First-principles data

At the DFT (r2SCAN) level, 2H-GaAs ([11-20]–[1-100] shear strain: +4.5%) shows a theoretical minimum vertical band gap of 0.774 eV. As measured, unstrained GaAs (sphalerite, F-43m) has a band gap of 1.43 eV (at Γ).
According to RPBE, PdCo (Pm-3m) (remark: doubtful: it includes the strain energy of another functional's geometry) has a ΔE (vs. P3m1 phase) of 109.4 meV/atom.
At the DFT (PBEsol) level, Zn2SnGeO6 (R3) shows a unit-cell parameter a of 5.161 Å, a c-axis lattice parameter of 13.58 Å, a crystal density of 6.648 g/cm^3 and a ⟨d<sub>NN</sub>⟩ of 1.944 Å.
According to DFT (PBEsol), ZnCd<sub>3</sub>S<sub>3</sub>Se (R3m) (+2.4% equibiaxial strain in (10-10), other strain components zero) has a strain-induced change in total energy of 11.63 meV/atom and an average in-plane stress (σ<sub>xx</sub> + σ<sub>yy</sub>)/2 (tensile > 0) of 3.075 GPa.
At the MACE-MPA-0 (machine-learned potential) level, Ni<sub>6</sub>ZrSi<sub>6</sub> (P6/mmm) shows an average volume per atom of 12 Å^3/atom.
According to DFT (PBEsol), L12 Pd3Au (Pm-3m) (-1% biaxial strain in the (110) plane) has a theoretical band gap of 0.0 eV.
At the MACE-MPA-0 (machine-learned potential) level, Al<sub>2</sub>ScLaO<sub>6</sub> (P-3m1) shows an average volume per atom of 12 Å^3/atom.
At the WC level, TiHfPb<sub>2</sub>O<sub>6</sub> (Pmm2) (remark: doubtful) shows an orientationally averaged effective hole mass (harmonic average) of 0.499 m_e.
At the DFT (PBEsol) level, Ti3NiSi8 (Pm-3m) shows a ΔE<sub>f</sub> of -0.2 eV atom⁻¹.
At the DFT-LDA level, SnSi<sub>5</sub> (P3m1) (biaxially strained by +1.2% in the (0001) plane) shows a lowest zone-centre optic mode frequency (negative when imaginary) of 69.54 cm⁻¹.
At the DFT (PBEsol) level, Ni<sub>5</sub>PtFe<sub>2</sub> (P4/mmm) shows a magnetization M of 1.2 μ_B/atom.
At the r²SCAN+rVV10 level, CuNiCo<sub>2</sub> (I4/mmm) shows a density of states within about 0.2 eV of the Fermi energy of 0.923 states/eV per atom, a mean Fermi speed of 3.290 10⁵ m/s, a spin polarisation of the electronic states near the Fermi level of -69.74 % and a largest local spin magnetic moment μ<sub>spin</sub> of 1.898 Bohr magnetons.
According to DFT (PBE), TiPdSi2 (P4/mmm) has an average volume per atom of 14 Å^3/atom.
According to DFT-LDA, InAlBi2 (F-43m) (remark: doubtful: it includes the strain energy of another functional's geometry) has a ΔE<sub>f</sub> of 0.1 eV atom⁻¹.
According to DFT (PBEsol), Ga<sub>7</sub>N<sub>4</sub>P<sub>3</sub> (R3m) (+2% [0001] uniaxial strain) has a unit-cell parameter a of 3.442 Å, a c-axis lattice parameter of 61.27 Å, a crystal density of 5.047 g/cm^3, a ⟨d<sub>NN</sub>⟩ of 2.071 Å, a shortest P–neighbor distance in the first coordination shell of 2.244 Å and a distance from phosphorus to the furthest atom in its first coordination sphere of 2.394 Å.
According to PBE+D3(BJ), TiPI (P3m1) (fixed ZrPI cell) (remark: without LO-TO splitting) has a highest phonon wavenumber at q = 0 (without LO–TO splitting) of 316 cm⁻¹.
According to DFT (PBE), GaSbP<sub>2</sub> (P-4m2) (fixed GaAlP<sub>2</sub> cell) has a density of states within about 0.2 eV of the Fermi energy of 0.581 states/eV per atom.
According to DFT (r2SCAN), hcp Cd has an average volume per atom of 22 Å^3/atom. As measured, Cd (P63/mmc) has a volume of 21.59 Å³/atom (diffraction).
According to DFT (PBEsol), AlIrBi<sub>2</sub>O<sub>6</sub> (P4/mmm) has a density of states within about 0.2 eV of the Fermi energy of 0.269 states/eV per atom.
At the DFT (PBEsol) level, Ga<sub>3</sub>In<sub>4</sub>As<sub>3</sub>Sb<sub>4</sub> (Cm) (under 1.5 GPa pressure) shows an average volume per atom of 28 Å^3/atom.
According to PET-OMat-S (machine-learned potential), La<sub>4</sub>N<sub>2</sub>O<sub>3</sub> (P-6m2) has an average volume per atom of 18 Å^3/atom.
At the DFT (PBEsol) level, SiGe (R-3m) (-1.5% equibiaxial strain in (11-20), other strain components zero) (remark: without LO-TO splitting) shows a highest phonon wavenumber at q = 0 (without LO–TO splitting) of 486 cm⁻¹. In the lab, Si0.5Ge0.5 (diamond-type random alloy, Fd-3m) shows a highest zone-centre phonon of 490 cm⁻¹ (film, 300 K, Raman scattering).
At the TPSS level, PtAgCuAl (Pmmm) shows a density of states within about 0.2 eV of the Fermi energy of 0.365 states/eV per atom and a mean Fermi speed of 7.276 10⁵ m/s.
At the DFT-LDA level, CoFe<sub>3</sub> (Cmmm) (remark: doubtful) shows a density of states within about 0.2 eV of the Fermi energy of 1.351 states/eV per atom.
At the EAM (force field) level, NiPt<sub>2</sub>Co (Cmmm) shows an average volume per atom of 13 Å^3/atom.
According to DFT (PBE), Al3NAs2 (P3m1) has a crystal density of 3.587 g/cm^3, a ⟨d<sub>NN</sub>⟩ of 2.197 Å, a unit-cell parameter a of 3.753 Å, a c-axis lattice parameter of 9.289 Å and an average distance from the N site to its 4 nearest neighbors of 2.141 Å.
At the DFT (PBE) level, TiO2-II (Pbcn) (+1.5% biaxial strain in the (100) plane, other dimensions held) shows a ⟨d<sub>NN</sub>⟩ of 1.886 Å, a shortest O–neighbor distance in the first coordination shell of 1.886 Å and a distance from oxygen to the furthest atom in its first coordination sphere of 2.161 Å.
According to MACE-MPA-0 (machine-learned potential), Ta<sub>2</sub>LuAlO<sub>8</sub> (P2) has an arithmetic mean of the Voigt and Reuss shear moduli of 63.53 GPa, a Hill-averaged Young's modulus of 170.7 GPa, a polycrystalline Poisson's ratio ν (Hill average) of 0.343, a longitudinal acoustic velocity (polycrystalline average) of 5.670 km s⁻¹, a transverse acoustic velocity v<sub>T</sub> in polycrystalline form of 2.769 km s⁻¹ and a θ<sub>D</sub> from elastic constants of 409.6 K.
According to PBEsol+U, a sheet of WMoO6 (+1.5% uniaxial strain along a shortest lattice vector) (remark: doubtful) has a VBM depth below vacuum of 8.1 eV.
According to PBE+D3(BJ), NbW3S8 (Pmm2) (+2.4% biaxial strain in the (010) plane) has a theoretical band gap of 0.0 eV.
According to DFT (r2SCAN), MoTiN<sub>2</sub> (P-6m2) (biaxially strained by -1% in the (0001) plane) has a lattice strain Δd/d<sub>0</sub> of the (0001) planes of 0.984 %.
According to MACE-MPA-0 (machine-learned potential), ZnCuO<sub>2</sub> (P-6m2) has an average volume per atom of 11 Å^3/atom.